Simulation summary

Measurements on Li3N (P6/mmm) find a = 3.648, c = 3.875 Å (293 K, powder X-ray diffraction). With optB88-vdW, we obtain for Li3N (P6/mmm) a lattice parameter along the a axis of 3.618 angstrom and a lattice parameter c of 3.854 angstrom.
When CsCl (Pm-3m) is measured, a = 4.11 Å (CsCl type, form stable below 445 C). Calculations on alpha-CsCl with rVV10 yield a lattice parameter along the a axis of 4.097 angstrom.
When PbBr2 (Pnma) is measured, a = 8.068, b = 4.767, c = 9.466 Å (on the paper's own axes). Calculations on cotunnite-type PbBr2 (Pnma, No. 62) with revPBE+D3 yield a lattice parameter along the a axis of 7.959 angstrom, a cell length b of 4.756 angstrom and a lattice parameter c of 9.563 angstrom.
Measurements on AgGaSe2 (I-42d) find a = 5.985, c = 10.9 Å (chalcopyrite, 298 K). With r2SCANh, we obtain for chalcopyrite AgGaSe2 (I-42d, No. 122) a lattice parameter along the a axis of 6.012 angstrom and a lattice parameter c of 10.978 angstrom.
When Ba4Cu3Ge20 (Pm-3n) is measured, a = 10.676 Å (diffraction). With r2SCAN+D4, we obtain for Ba4Cu3Ge20 clathrate a lattice parameter along the a axis of 10.646 angstrom.
Experiment gives Ag2CrO4 (Pnma) a = 10.063, b = 7.029, c = 5.54 Å (on the paper's own axes). Calculations on Ag2CrO4 (Pnma) with SCAN yield a lattice parameter along the a axis of 9.987 angstrom, a cell length b of 6.916 angstrom and a lattice parameter c of 5.501 angstrom.
As measured, YNi (Pnma) has a = 7.156, b = 4.124, c = 5.515 Å (diffraction, on the paper's own axes). With MS2, we obtain for FeB-type YNi a lattice parameter along the a axis of 7.159 angstrom, a cell length b of 4.057 angstrom and a lattice parameter c of 5.464 angstrom.
Experimentally, SnSe2 (P-3m1) has a = 3.81, c = 6.14 Å (single crystal). With r2SCAN, we obtain for CdI2-type SnSe2 a lattice parameter along the a axis of 3.840 angstrom and a lattice parameter c of 6.528 angstrom.
When HoVO4 (I41/amd) is measured, a = 7.06, c = 6.25 Å (diffraction). With PBE+D3, we obtain for HoVO4 (I41/amd) a lattice parameter along the a axis of 7.111 angstrom and a lattice parameter c of 6.265 angstrom.
With revPBE+D3, we obtain for monoclinic K3Cr2P3S12 (P2_1/c, No. 14) (remark: it relaxed far from the starting structure) a lattice parameter along the a axis of 9.482 angstrom, a cell length b of 11.641 angstrom, a lattice parameter c of 18.928 angstrom and an interaxial angle β of 112.27 degrees.
As measured, Os2Si3 (Pbcn) has a = 11.094, b = 8.927, c = 5.551 Å (diffraction, on the paper's own axes). With HSE06, we obtain for orthorhombic Os2Si3 (Pbcn, No. 60) a lattice parameter along the a axis of 11.116 angstrom, a cell length b of 8.931 angstrom and a lattice parameter c of 5.563 angstrom.
As measured, FeAl2O4 (Fd-3m) has a = 8.15 Å (hercynite, spinel, 298 K, X-ray diffraction). Calculations on FeAl2O4 spinel with AM05 yield a lattice parameter along the a axis of 8.136 angstrom.
When Cs2AgSbCl6 (Fm-3m) is measured, a = 10.664 Å (213 K, diffraction). With r2SCANh, we obtain for cubic Cs2AgSbCl6 a lattice parameter along the a axis of 10.703 angstrom.
In the lab, CePO4 (P21/c) shows b = 7.016 Å (diffraction, on the paper's own axes). With r2SCAN0, we obtain for monazite CePO4 a lattice parameter along the a axis of 6.449 angstrom, a cell length b of 7.016 angstrom, a lattice parameter c of 8.184 angstrom and an interaxial angle β of 126.27 degrees.
When Co2FeGe (Fm-3m) is measured, a = 5.751 Å (polycrystal, XRD). Calculations on Heusler Co2FeGe with HSEsol yield a lattice parameter along the a axis of 5.658 angstrom.
In experiments on Mg2Ge (Fm-3m), a = 6.39 Å. Calculations on antifluorite Mg2Ge with r2SCAN yield a lattice parameter along the a axis of 6.354 angstrom.
Calculations on SrMgF4 (P21) with HSE06 yield a lattice parameter along the a axis of 7.565 angstrom, a cell length b of 16.932 angstrom, a lattice parameter c of 7.824 angstrom and an interaxial angle β of 104.97 degrees.
Experiment gives CeTe3 (Cmcm) b = 26.02 Å (single crystal, X-ray diffraction, on the paper's own axes). Calculations on CeTe3 (Cmcm) with rVV10 yield a lattice parameter along the a axis of 4.476 angstrom, a cell length b of 26.145 angstrom and a lattice parameter c of 4.481 angstrom.
When Ti2Ga (P63/mmc) is measured, a = 4.51 Å (NiAs type). With vdW-DF2, we obtain for hexagonal Ti2Ga (P6_3/mmc, No. 194) a lattice parameter along the a axis of 4.608 angstrom and a lattice parameter c of 5.547 angstrom.
As measured, TlI (Pm-3m) has a = 4.2 Å (CsCl type, 298 K). With PBEsol, we obtain for CsCl-type TlI a lattice parameter along the a axis of 4.136 angstrom.
In experiments on Th7Rh3 (P63mc), a = 10.02 Å (D10_2). Calculations on hexagonal Th7Rh3 (P6_3mc, No. 186) with vdW-DF3-opt2 yield a lattice parameter along the a axis of 9.967 angstrom and a lattice parameter c of 6.242 angstrom.
As measured, YNiSi3 (Cmmm) has a = 3.93, b = 21.021, c = 3.96 Å (single crystal, single-crystal X-ray diffraction, on the paper's own axes). With revPBE, we obtain for orthorhombic YNiSi3 (Cmmm, No. 65) a lattice parameter along the a axis of 3.958 angstrom, a cell length b of 21.137 angstrom and a lattice parameter c of 3.984 angstrom.
When FeWO4 (P2/c) is measured, a = 4.742, b = 5.716, c = 4.971 Å (single crystal, 300 K, single-crystal XRD, on the paper's own axes). Calculations on ferberite (FeWO4) (P2/c) with BLYP yield a lattice parameter along the a axis of 4.773 angstrom, a cell length b of 5.803 angstrom, a lattice parameter c of 5.041 angstrom and an interaxial angle β of 89.45 degrees.
Experimentally, LuIr (Pm-3m) has a = 3.33 Å (CsCl type). Calculations on B2 LuIr (Pm-3m) with r2SCAN yield a lattice parameter along the a axis of 3.347 angstrom.
Measurements on Fe3P (I-4) find a = 9.11, c = 4.463 Å (tetragonal schreibersite-type, single crystal, 300 K, X-ray diffraction). With r2SCAN+D4, we obtain for schreibersite (Fe3P) a lattice parameter along the a axis of 9.085 angstrom and a lattice parameter c of 4.362 angstrom.
Experiment gives BeH2 (Ibam) a = 4.16, b = 9.082, c = 7.707 Å (diffraction, on the paper's own axes). Calculations on body-centered orthorhombic BeH2 with MS2 yield a lattice parameter along the a axis of 4.083 angstrom, a cell length b of 8.888 angstrom and a lattice parameter c of 7.599 angstrom.
Experiment gives LiH (Fm-3m) a = 4.083 Å (fcc). With rev-vdW-DF2, we obtain for LiH (Fm-3m) a lattice parameter along the a axis of 4.006 angstrom.
Experiment gives Hg3AsS4Br (P63mc) a = 7.437, c = 9.347 Å (single crystal, 293 K, single-crystal X-ray diffraction). Calculations on hexagonal Hg3AsS4Br (P6_3mc, No. 186) with LDA yield a lattice parameter along the a axis of 7.380 angstrom and a lattice parameter c of 8.935 angstrom.
Experimentally, Cs2Cd3Te4 (Ibam) has a = 6.667, b = 13.01, c = 15.39 Å (diffraction, on the paper's own axes). Calculations on orthorhombic Cs2Cd3Te4 (Ibam, No. 72) with r2SCAN+D3 yield a lattice parameter along the a axis of 6.729 angstrom, a cell length b of 13.132 angstrom and a lattice parameter c of 15.548 angstrom.
When CdTe (F-43m) is measured, a = 6.48 Å (β, cubic). Calculations on zinc-blende CdTe (F-43m) with vdW-DF-cx yield a lattice parameter along the a axis of 6.513 angstrom.
Experiment gives ZrN (Fm-3m) a = 4.576 Å (cubic, combustion-synthesized powder). Calculations on rocksalt ZrN (Fm-3m, No. 225) with r2SCAN0 yield a lattice parameter along the a axis of 4.563 angstrom.
With r2SCAN0, we obtain for monoclinic Na2Zn3(SeO3)4 (C2/c, No. 15) a lattice parameter along the a axis of 12.179 angstrom, a cell length b of 6.684 angstrom, a lattice parameter c of 14.484 angstrom and an interaxial angle β of 90.09 degrees.